Calculated properties

Co₂NbTaGe₂ in P-4m2, #115 by RPA@r2SCAN -> mixing energy relative to NbCoGe and TaCoGe in the F-43m structure -4.575 meV atom⁻¹
Pt₂Ta in Immm, #71, +2.4% [100]/[010] shear strain by TPSS -> DOS within ~0.2 eV of E_F 0.522 states/eV per atom, mean magnitude of the group velocity on the Fermi surface 6.069 10⁵ m/s
Sc₄Se₃SCl₄ in Fmm2, #42, under biaxial strain of -2% in the (001) plane by rVV10 -> minimum optical phonon frequency ω_min at the Γ point (imaginary modes negative) 78.17 1/cm
AlIn₂P₂As in I-4m2, #119, at 2 gigapascals by GFN1-xTB (tight binding) -> mean atomic volume 24 Å^3/atom
CoRh3Sn8 in P422 by PBEsol -> ΔE_f -0.4 eV/atom
AgCuMgSiSe4 in I-4 by r2SCAN+D3(BJ)-ATM -> ΔE_f -0.6 eV/atom
Na2YScS4 in P2/m by PBEsol -> ΔE_f -1.8 eV/atom
Zn₅Ca₃O₈ in P3m1, #156 by PET-MAD-S 1.6 (machine-learned potential) (remark: without LO-TO splitting) -> highest phonon wavenumber at q = 0 (without LO–TO splitting) 612 1/cm
CdZnSSe in Cm, #8, under biaxial strain of +0.5% in the (001) plane by PBEsol (remark: without LO-TO splitting) -> highest phonon wavenumber at q = 0 (without LO–TO splitting) 298 1/cm
Hf2GaSb3 in P-4m2, at 3 GPa by r2SCAN -> volume change -2.793 %
GaW₂C in R3m, #160, under biaxial strain of +1.2% in the (0001) plane by HSE06 -> mean atomic volume 13 Å^3/atom
KAlSiO4 in I-4, +1.2% biaxial strain in the (110) plane by r2SCAN -> mean atomic volume 16 Å^3/atom [expt.: unstrained KAlSiO4 (P63): volume = 14.35 Å³/atom (diffraction)]
AgBiSeS in P3m1, #156 by LDA (remark: doubtful: the gap is so narrow that the bands may be crossed or inverted) -> theoretical band gap 0.1 eV
Y₃Sb₂Se in C2/m, #12 by r2SCAN -> DOS within ~0.4 eV of E_F 0.311 states/eV per atom
CuAgHf₂ in P4/mmm, #123 by LAK (remark: doubtful: it includes the strain energy of another functional's geometry) -> ΔE_f 0.2 eV/atom
CdHg2ZnTe4 in P-4m2, +2% biaxial strain in the (110) plane by LDA (remark: without LO-TO splitting) -> highest phonon wavenumber at q = 0 (without LO–TO splitting) 176 1/cm
FeSeS in Pmn2₁, #31, +2.25% [010]/[001] shear strain by r2SCAN (remark: without LO-TO splitting) -> highest phonon wavenumber at q = 0 (without LO–TO splitting) 410 1/cm
GaAuNi₂ in Fm-3m, #225 by r2SCAN -> minimum optical phonon frequency ω_min at the Γ point (imaginary modes negative) 148.1 1/cm
Al₄SiC₄ in P6₃mc, #186, under biaxial strain of -1.5% in the (0001) plane by r2SCAN -> mean atomic volume 11 Å^3/atom [expt.: unstrained Al4SiC4 (P63mc): volume = 11.20 Å³/atom (298 K, diffraction)]
AgTaZr in P4/nmm, #129 by HSE06 -> mean atomic volume 19 Å^3/atom
Mg₂SiO₄ in Fd-3m, #227 by PBEsol -> mean atomic volume 9 Å^3/atom [expt.: volume = 9.36 Å³/atom (diffraction)]
ZnAgRbO₂ in I4mm, #107, fixed RbKZnO₂ cell by HSE06 -> theoretical band gap 1.5 eV
Mg₃CdS₂Te₂ in Pm, #6 by PBEsol -> ΔE_f -0.9 eV/atom
cubic GaN, +1.2% [110]/[001] shear strain by BEEF-vdW -> strain energy 0.776 meV atom⁻¹, shear stress 1.769 GPa